Simulation summary

Y2Si3O3N4 in P-421m; an estimate of Ce³⁺'s light (PBEsol ΔSCF and a learned potential's force constants); estimated Stokes shift of the Ce³⁺ emission: 0.19 eV; estimated PL linewidth of each Ce(III) doublet component at T = 300 K: 192 meV
triclinic NbZrSr2Rb4O7N in P1, #1; an estimate of Ce³⁺'s light (r²SCAN+U ΔSCF and a learned potential's force constants); estimated Stokes shift of the Ce³⁺ emission: 0.45 eV; estimated PL linewidth of each Ce(III) doublet component at T = 300 K: 285 meV
LiSr2Mg2ScN4 in P21/m; an estimate of Ce³⁺'s light (r²SCAN+U ΔSCF and a learned potential's force constants); estimated Stokes shift of the Ce³⁺ emission: 0.22 eV; estimated PL linewidth of each Ce(III) doublet component at T = 300 K: 192 meV
orthorhombic Al2CaO4 in Pmmn, #59; an estimate of Ce³⁺'s light (r²SCAN+U ΔSCF and a learned potential's force constants); estimated Stokes shift of the Ce³⁺ emission: 0.18 eV; estimated PL linewidth of each Ce(III) doublet component at T = 300 K: 190 meV
Cs3CaH5 in Immm; an estimate of Ce³⁺'s light (PBEsol ΔSCF and a learned potential's force constants); estimated Stokes shift of the Ce³⁺ emission: 0.43 eV; estimated PL linewidth of each Ce(III) doublet component at T = 300 K: 378 meV
orthorhombic Sr2Si5N8 in Pnma, #62; an estimate of Ce³⁺'s light (PBEsol ΔSCF and a learned potential's force constants); estimated Stokes shift of the Ce³⁺ emission: 0.39 eV; estimated PL linewidth of each Ce(III) doublet component at T = 300 K: 252 meV
tetragonal HfBa3O5 in I4/mcm, #140; an estimate of Ce³⁺'s light (r²SCAN+U ΔSCF and a learned potential's force constants) (remark: in a strongly distorted host); estimated Stokes shift of the Ce³⁺ emission: 0.83 eV; estimated PL linewidth of each Ce(III) doublet component at T = 300 K: 363 meV
orthorhombic AlLaSr2O5 in Ima2, #46; an estimate of Ce³⁺'s light (r²SCAN+U ΔSCF and a learned potential's force constants); estimated Stokes shift of the Ce³⁺ emission: 0.32 eV; estimated PL linewidth of each Ce(III) doublet component at T = 300 K: 233 meV
orthorhombic ScGdRb2O4 in Pbcm, #57; an estimate of Ce³⁺'s light (PBEsol ΔSCF and a learned potential's force constants); estimated Stokes shift of the Ce³⁺ emission: 0.23 eV; estimated PL linewidth of each Ce(III) doublet component at T = 300 K: 211 meV
orthorhombic Sc2CaO4 in Pnma, #62; an estimate of Ce³⁺'s light (r²SCAN+U ΔSCF and a learned potential's force constants); estimated Stokes shift of the Ce³⁺ emission: 0.41 eV; estimated PL linewidth of each Ce(III) doublet component at T = 300 K: 261 meV
Li3GdI6 in C2/m; an estimate of Ce³⁺'s light (r²SCAN+U ΔSCF and a learned potential's force constants); estimated Stokes shift of the Ce³⁺ emission: 0.08 eV; estimated PL linewidth of each Ce(III) doublet component at T = 300 K: 109 meV
triclinic La12OCl34 in P-1, #2; an estimate of Ce³⁺'s light (r²SCAN+U ΔSCF and a learned potential's force constants); estimated Stokes shift of the Ce³⁺ emission: 0.45 eV; estimated PL linewidth of each Ce(III) doublet component at T = 300 K: 275 meV